{"formula": "α-titanium", "xc": "PBEsol", "average DOS within approximately ±0.2 eV of the Fermi level [states/eV per atom]": 1.067, "Fermi-surface average of vF [10⁵ m/s]": 2.748, "polarization-averaged intraband plasma energy [eV]": 3.931, "in-plane Drude plasma frequency [eV]": 3.903, "Drude plasma energy ħω_p along the c axis [eV]": 3.985, "orientation-averaged ρλ product [10⁻¹⁶ Ω m²]": 11.40, "measured": "plasma energy = 2.52 eV (Drude fit by eye to infrared optical constants)"}